{"formula": "BCT-ZnO", "case": "+0.8% strain applied along the [001] axis", "measured": "unstrained ZnO (P63mc): band gap = 3.25 eV (direct)", "xc": "HLE17", "theoretical smallest direct gap [eV]": 2.528}
{"formula": "CdCu2SiSTe2Se", "sg": "Cm, No. 8", "case": "+3.6% [100]/[010] shear strain", "xc": "DFT (LDA)", "theoretical smallest direct gap [eV]": 0.276}
{"formula": "Cu2Y2Mg2As3P", "sg": "Cm, No. 8", "xc": "DFT-HSE06", "theoretical smallest direct gap [eV]": 0.867}
{"formula": "chalcopyrite CdGeAs2", "sg": "I-42d", "measured": "band gap = 0.57 eV", "xc": "HISS", "theoretical smallest direct gap [eV]": 0.903}
{"formula": "Al2InP2As", "sg": "I-4m2, No. 119", "case": "(110) biaxial strain, ε = -1.5%", "xc": "GW (G₀W₀@r²SCAN)", "theoretical smallest direct gap [eV]": 2.450}
{"formula": "27R-SiC", "sg": "R3m", "case": "-0.8% biaxial strain in the (0001) plane", "measured": "unstrained SiC (3C, F-43m): smallest direct gap = 6.0 eV (298 K)", "xc": "DFT-HSE06", "theoretical smallest direct gap [eV]": 4.210}
{"formula": "HgF", "sg": "I4/mmm, No. 139", "xc": "B1WC", "theoretical smallest direct gap [eV]": 3.579}
{"formula": "Ga4PAs2Sb", "sg": "R3m, No. 160", "xc": "HSEsol+SOC", "remark": "doubtful: the gap is so narrow that the bands may be crossed or inverted", "theoretical smallest direct gap [eV]": 0.094}
{"formula": "Al2Ga3BAs6", "sg": "P3m1, No. 156", "xc": "HISS", "theoretical smallest direct gap [eV]": 1.116}
{"formula": "ZrIn2MgN4", "sg": "I-42m, No. 121", "xc": "DFT-r2SCAN", "theoretical smallest direct gap [eV]": 2.304}
{"formula": "LiC2O2", "sg": "C2/m, No. 12", "case": "ε_biax = +2% in the (010) plane, all other strains zero", "xc": "HISS", "theoretical smallest direct gap [eV]": 4.837, "elastic strain energy [meV per atom]": 3.135, "average in-plane normal stress (+ tensile, − compressive) [GPa]": 2.186}
{"formula": "Al3GaN4", "sg": "P-4m2, No. 115", "case": "(100) biaxial strain, ε = -1%", "measured": "Al3GaN4 (alloy, P63mc): band gap = 5.2 eV (film, doped, 295 K, photoluminescence)", "xc": "GW (G₀W₀@r²SCAN)", "theoretical smallest direct gap [eV]": 4.807}